DFT results

| Crystal | Symmetry | Case | Theory | Remark | Result | measured |
|---|---|---|---|---|---|---|
| hcp lutecium | - | - | MACE-MPA-0 (machine-learned potential) | - | cell volume per atom 29.1 Å³/atom | volume = 29.50 Å³/atom (diffraction) |
| CdHgSeTe | Pmm2, #25 | (010) biaxial strain, ε = +3% | HSE06 | - | theoretical minimum direct band gap 0.228 eV | - |
| Ru6Ga5P | Immm, #71 | - | PET-OMat-S (machine-learned potential) | - | G_VRH 78.78 GPa; isotropic Young's modulus in the Voigt–Reuss–Hill (VRH) scheme 209.1 GPa; Poisson's ratio (Voigt–Reuss–Hill average) 0.327; longitudinal sound velocity vl (polycrystalline) 5.541 km s⁻¹; transverse elastic wave velocity in the polycrystal 2.807 km s⁻¹; Debye temperature derived from elastic moduli 392.0 K | - |
| Pb4ZnSeTe4 | Cm, #8 | - | PET-MAD-S 1.6 (machine-learned potential) | - | compression modulus 19 GPa | - |
| LiNbO3-type TiNiO3 | - | - | r²SCAN | not the ground state | cell volume per atom 10.0 Å³/atom | TiNiO3 (R-3): volume = 10.08 Å³/atom (diffraction) |
| Pt5Ag4 | I4/m, #87 | - | r²SCAN | - | theoretical density 16.11 g/cm3; mean NN distance 2.772 angstrom; lattice parameter along the a axis 10.19 angstrom; unit-cell edge length c 2.791 angstrom; average distance from the Pt site to its first coordination shell 2.806 angstrom | - |
| C4O2S4 | P21/c, #14 | - | rVV10 | - | CBM effective mass 2.91 m₀ | - |
| HfNbMn2 | P4/mmm, #123 | - | PBEsol | - | cell volume per atom 14.4 Å³/atom | - |
| Sc2Fe2Al | Immm, #71 | - | PBEsol | - | ΔHf -0.28 eV per atom | - |
| YBrClI | P-1, #2 | uniaxial strain ∥ [010]: +0.5% | HSE06+D3(BJ) | - | theoretical band gap Eg 3.60 eV | - |
| LiMnAsO | Pmma, #51 | - | r2SCAN+rVV10 | - | power reflection coefficient at 589 nm 46.87 %; real part of the complex refractive index at 589 nm 3.322; extinction coefficient k at 589 nm 2.516; real part of the complex refractive index at 193 nm 1.349; extinction coefficient k at 193 nm 1.312 | - |
| W2MoCo3 | Pmm2, #25 | at 6 gigapascals | r2SCAN+rVV10 | - | theoretical band gap Eg 0.00 eV | - |
| Cd3MgSSe3 | P3m1, #156 | - | HSE06 | - | theoretical minimum direct band gap 1.972 eV | - |
| Sr2Pt3LiAs4 | P-4m2, #115 | - | HSEsol | - | cell volume per atom 19.3 Å³/atom | - |
| Al7P4Sb3 | R3, #146 | - | TPSSh | - | theoretical band gap Eg 1.83 eV | - |
| CHN5O3 | Cc, #9 | - | HSE06+D3 | - | distance from oxygen to the furthest atom in its first coordination sphere 1.218 angstrom | - |
| K2PbSnGeTe4 | Cm, #8 | - | HSE06 | - | onset of the high-absorption region (α ≥ 10/μm) 1.621 eV; power reflection coefficient at 589 nm 38.49 %; real part of the complex refractive index at 589 nm 3.862; extinction coefficient k at 589 nm 1.215; real part of the complex refractive index at 193 nm 1.086; extinction coefficient k at 193 nm 1.765 | - |
| Al3In3P2N3Sb | Pmm2, #25 | - | PET-OMAD-S (machine-learned potential) | - | cell volume per atom 18.2 Å³/atom | - |
| mercury tetraborate | Cmcm, #63 | - | PBEsol | - | cell volume per atom 8.4 Å³/atom | - |
| Fe2AsTe | P63/mmc, #194 | - | PBEsol | - | transverse elastic wave velocity in the polycrystal 2.385 km s⁻¹; Debye temperature derived from elastic moduli 321.8 K | - |
| tripotassium hexafluoroaluminate | Fm-3m, #225 | relaxed from Fm-3m | DSH | - | theoretical band gap Eg 12.89 eV | - |
| ZrSeTe | I212121, #24 | - | vdW-DF3-opt1 | doubtful: it relaxed to a cell whose proportions differ from the given one's by over 8% | ΔHf -0.76 eV per atom | - |
| C10H10Br2N2 | P-1, #2 | - | HSE06+D3(BJ) | - | theoretical band gap Eg 2.27 eV | - |
| GeSn3S6Te2 | P3m1, #156 | applied [11-20]–[1-100] shear of +3.38% | r2SCAN+D3(BJ) | - | mean NN distance 2.584 angstrom; shortest bond length from Ge to its first coordination sphere 2.447 angstrom; distance from germanium to the furthest atom in its first coordination sphere 2.567 angstrom | - |
| AgC2N3 | Pnma | +3% biaxial strain in the (001) plane, other dimensions held | Hartree-Fock | - | theoretical minimum direct band gap 12.22 eV | - |
| SrGaB2O6 | R-3, #148 | - | MACE-MPA-0 (machine-learned potential) | - | elastic modulus C44 29.90 GPa; Poisson's ratio (Voigt–Reuss–Hill average) 0.348; longitudinal sound velocity vl (polycrystalline) 6.261 km s⁻¹; transverse elastic wave velocity in the polycrystal 3.025 km s⁻¹; Debye temperature derived from elastic moduli 443.4 K | - |
| Pd5AuSb3 | P63/mcm, #193 | at 2.5 gigapascals | HSE06 | - | cell volume per atom 17.4 Å³/atom | - |
| Li2MnZrSe4 | P2/m, #10 | spin-polarized, FM | PBEsol | - | magnetic moment per atom 0.60 μ_B/atom | - |
| Zr3O | P6322 | +3% biaxial strain in the (11-20) plane | r²SCAN | - | unit-cell edge length c 5.353 angstrom; theoretical density 6.524 g/cm3; mean NN distance 2.263 angstrom; shortest bond length from Zr to its first coordination sphere 2.244 angstrom; distance from zirconium to the furthest atom in its first coordination sphere 2.320 angstrom; relative change in the (11-20) interplanar spacing -3.333 % | Zr3O (P6322): a = 5.617, c = 5.185 Å (powder, doped, neutron diffraction) |
| Mg2CdZn2Se5 | I-4m2, #119 | - | r²SCAN | - | lattice parameter along the a axis 4.136 angstrom; unit-cell edge length c 29.55 angstrom; theoretical density 4.512 g/cm3; mean NN distance 2.517 angstrom | - |
| Al4SnSiSe2 | I-4, #82 | - | HSE06 | - | ΔHf -0.33 eV per atom | - |
| stannite-type Cu2ZnSiTe4 | - | (001) in-plane biaxial strain of +2.4%, no out-of-plane cell relaxation | PBEsol | - | strain energy Es 10.99 meV per atom; mean in-plane normal stress in the tension-positive convention 2.745 GPa | - |